First-principles data

AlInN2 in P4/mmm, (110) surface, 8.8 Å film by HSE06@PBE => valence band maximum below the vacuum level 4.5 eV
GaAlO3 in P1, neutral Ga vacancy (6-fold site), 30-atom cell by PBE => total spin magnetic moment of the cell 2.999 μ_B, largest on-site spin moment 0.419 μ_B
HfTiO4 in I-4m2, (100) surface, 5.9 Å film by LDA+U => valence band maximum below the vacuum level 6.8 eV
monoclinic Co6Pd in C2/m, (100)-oriented surface, 11.7 Å thick by PBEsol => density of states N(E) averaged over approximately EF ± 0.2 eV 1.184 states/eV per atom, DOS spin polarization near EF -78.86 %, largest on-site spin moment 1.967 μ_B
tetragonal CHfN2Ti2 in I4/mmm, (110)-oriented surface, 8.9 Å thick by r²SCAN => density of states N(E) averaged over approximately EF ± 0.2 eV 0.297 states/eV per atom
trigonal In2PSb in P3m1, (11-20)-oriented surface, 8.9 Å thick by HSE06+D3(BJ) => conduction band minimum below the vacuum level 3.7 eV
tetragonal AlAs4Ga3 in P-42m, Ge incorporated on the Ga sublattice (Ge_Ga) (site 2 of 2), 1-in-12 doping, with -1.2% equibiaxial strain parallel to (001) by WC => energy of substitution 1.4 eV
alpha-cristobalite-like CO2 in P41212, (001)-oriented surface, 8.5 Å thick by PBE => average nearest-neighbour interatomic distance 1.332 angstrom, film thickness t from the outermost nuclear positions 8.529 angstrom, minimum interatomic distance 1.185 angstrom
rhombohedral AlGa5N6 in R3 by PET-OMat-S (machine-learned potential) => heat of formation -0.7 eV atom⁻¹
diaspore (AlHO2) by PBE => cell length a 9.528 angstrom, unit cell dimension b 2.877 angstrom, unit-cell edge length c 4.433 angstrom, D_calc 3.279 g/cm^3, average nearest-neighbour interatomic distance 1.387 angstrom, minimum interatomic distance 1.023 angstrom; vs expt.: a = 9.421, b = 2.845, c = 4.401 Å (diffraction, on the paper's own axes), density = 3.39 g/cm³ (diaspore)
ilmenite AgBiO3 by PW91 => heat of formation -0.5 eV atom⁻¹
monoclinic HfO4V in Pc, (010)-oriented surface, 9.9 Å thick by PBE => valence band maximum below the vacuum level 4.7 eV